Q: What does r2SCAN meta-GGA give for zinc on the silver site in AuAgC4N4 (P2/c) (1 in 4)?
A: The unit-cell edge length a is 5.897 Å, the b is 5.345 Å, the cell length c is 12.94 Å, the average distance from the dopant site to its 4 nearest neighbors is 1.955 Å and the relative variation of the volume per atom is -1.834 %.

Task: estimate the r2SCAN meta-GGA result for Ge substituting for Ga in AgCd2GaTe4 (I-42m) (1 in 4).
Answer: unit-cell edge length a 6.482 Å, cell length c 12.65 Å, average distance from the dopant site to its 4 nearest neighbors 2.746 Å and relative variation of the volume per atom 0.857 %

Q: What does r2SCAN meta-GGA give for titanium cobalt palladium antimonide (Ti8Co2PdSb4) (C2)?
A: The unit-cell edge length a is 11.45 Å, the b is 10.34 Å and the cell length c is 4.926 Å.

Task: estimate the HSE06 hybrid DFT result for BaH4O2Br2 (C2/c).
Answer: unit-cell edge length a 10.56 Å, b 7.197 Å and cell length c 8.434 Å
When it is measured, a = 10.429, b = 7.195, c = 8.375 Å (297 K, neutron diffraction study, on the paper's own axes).